Simulation summary

| formula | symmetry | system | method | remark | result | experiment |
|---|---|---|---|---|---|---|
| GeSi₂ | I4̄m2, no. 119 | - | HSEsol | - | calculated VBM–CBM gap 1.1 eV | - |
| ordered Sn₀.₅Ge₀.₅S | Pm, no. 6 | - | r²SCAN | doubtful: it includes the strain energy of another functional's geometry | heat of formation -0.3 eV atom⁻¹ | - |
| Zr₂Ir | I4/mcm, no. 140 | -0.5% biaxial strain in the (001) plane | GGA-PBEsol | - | average volume per atom 20 Å³/atom | - |
| ordered FeCuIn₀.₅Al₀.₅ | P6̄m2, no. 187 | - | WC | - | magnetization M 0.7 μ_B/atom | - |
| ordered Mg₀.₂Zn₀.₈S₀.₈Se₀.₂ | R3m, no. 160 | - | MACE-MPA-0 (machine-learned potential) | - | compression modulus 64 GPa | - |
| In₃Ag₅O₄ | Cm, no. 8 | - | MACE-MPA-0 (machine-learned potential) | doubtful: it relaxed to a cell whose proportions differ from the given one's by over 8% | heat of formation -0.4 eV atom⁻¹ | - |
| Mg6AlSn | P-6m2 | +2.25% biaxial strain in the (11-20) plane | SevenNet-l3i5 (machine-learned potential) | - | average volume per atom 22 Å³/atom | - |
| FeTi₂CSn | P4/mmm, no. 123 | on the lattice of FeMn2CSn | GGA-PBE | - | magnetization M 0.2 μ_B/atom | - |
| ordered Ba₀.₅Sr₀.₅TiO₃ | Fm3̄m, no. 225 | - | LAK | - | CBM effective mass 0.64 mₑ | - |
| rock-salt gallium nitride | - | - | GFN1-xTB (tight binding) | - | average volume per atom 11 Å³/atom | GaN (P63mc): volume = 11.52 Å³/atom (diffraction) |
| bismuth vanadate | P2/m, no. 10 | - | MACE-MPA-0 (machine-learned potential) | doubtful: it relaxed to a cell whose proportions differ from the given one's by over 8% | average volume per atom 13 Å³/atom | BiVO4 (Pbcn): volume = 13.51 Å³/atom (diffraction) |
| LaYO3 | P3m1 | -3.6% biaxial strain in the (11-20) plane | GGA-PBE | - | low-frequency dielectric constant 22 | LaYO3 (Pnma): static permittivity = 29 (film, La2O3 and Y2O3 combined 1:1) |
| La₂Mn₅C₄ | Fmmm, no. 69 | - | GGA-PBE | - | average volume per atom 12 Å³/atom | - |
| hexagonal La2O2S | P-3m1 | - | GGA-PBE | - | average volume per atom 20 Å³/atom | volume = 19.70 Å³/atom (diffraction) |
| NbWHf₂O₈ | Cm, no. 8 | on the lattice of NbWTi2O8 | r²SCAN | - | calculated VBM–CBM gap 0.0 eV | - |
| InSn | Cmme | - | GGA-PBE | - | lattice parameter a 4.568 Å; unit-cell parameter b 4.634 Å; unit cell dimension c 10.56 Å; volumetric mass density 6.937 g cm⁻³; avg. NN distance rNN 3.254 Å; shortest center-to-vertex distance in the In coordination polyhedron 3.254 Å | - |
| CoTe | - | sheet | HSE | doubtful: this k-mesh is coarse for a metal | electron work function 4.3 eV | - |
| ZrSnS₃Se | P3m1, no. 156 | +0.75% uniaxial strain along [1-100] | PBE+D3(BJ) | - | average volume per atom 23 Å³/atom | - |
| TaV₃O₈ | Cmmm, no. 65 | - | rev-vdW-DF2+U | - | DOS within ~0.4 eV of EF 0.365 states/eV per atom; spin polarisation in the vicinity of the Fermi level 100 %; maximum local spin moment 1.465 Bohr magnetons | - |
| PtSTe | Cm | -1.5% uniaxial strain along [010] | GGA-PBEsol | - | lattice parameter a 10.53 Å; unit-cell parameter b 7.468 Å; unit cell dimension c 8.455 Å; volumetric mass density 9.086 g cm⁻³; avg. NN distance rNN 2.482 Å; shortest center-to-vertex distance in the Te coordination polyhedron 2.618 Å | - |
| Hf₂TaSe₆ | P3̄m1, no. 164 | +2.25% shear strain between [11-20] and [1-100] | rev-vdW-DF2 | - | DOS within ~0.2 eV of EF 0.301 states/eV per atom; strain energy 1.771 meV per atom; shearing stress (τ) 1.063 GPa | - |
| TaNb2PO10 | P4mm | - | GGA-PBE | - | calculated direct band gap 0.397 eV | - |
| ZrSiC₂ | P6₃mc, no. 186 | - | GGA-PBE | - | volumetric mass density 4.429 g cm⁻³; avg. NN distance rNN 1.983 Å; lattice parameter a 3.313 Å; mean distance between the zirconium site and the 4 closest atoms 2.158 Å | - |
| Ti₂NbMoC₄ | P2/m, no. 10 | on the lattice of Ti2HfMoC4 | r²SCAN | - | DOS within ~0.2 eV of EF 0.375 states/eV per atom | - |